First-principles data

compound, symmetry, functional, E_form [eV per atom], experimental value
tin(IV) hydride, "C2/c, monoclinic", rev-vdW-DF2, 0.27, -
Bi2MoO6, "Pca2_1, orthorhombic", r2SCAN+rVV10, -1.80, -
B2Hf2Li5, "P-6m2, hexagonal", DFT (PBE), -0.26, -
OsReU, "Cmcm, orthorhombic", r2SCAN meta-GGA, -0.12, -
C2Nb2V, "Immm, orthorhombic", r2SCAN meta-GGA, -0.56, -
MnF2, P-31m, r2SCAN+U, -2.92, "MnF2 (P42/mnm): formation enthalpy -855.1 kJ/mol (powder, 298.15 K, solid-state emf)"
Co6Ge6Sc, "P6/mmm, hexagonal", r2SCAN meta-GGA, -0.21, -
AuCdNaO2, "I4mm, tetragonal", r2SCAN+rVV10, -1.01, -
cinnabar-type mercury(II) selenide, -, r2SCAN+rVV10, -0.25, HgSe (F-43m): formation enthalpy -43.3 kJ/mol
CsKPt, "Pnma, orthorhombic", DFT (PBE), -0.03, -
BaISbSr, "R3m, rhombohedral", r2SCAN meta-GGA, -1.63, -
barium hydride nitride, "R-3m, rhombohedral", r2SCAN+rVV10, -0.72, -
lithium dititanate, "C2/m, monoclinic", r2SCAN meta-GGA, -3.00, -
CsFeP2Zn, "P2_1/c, monoclinic", DFT (PBE), -0.38, -
Fe3Pd2Rh, "Pmm2, orthorhombic", r2SCAN meta-GGA, -0.12, -
Cs2NaAlF6, Fm-3m, r2SCAN0, -3.50, -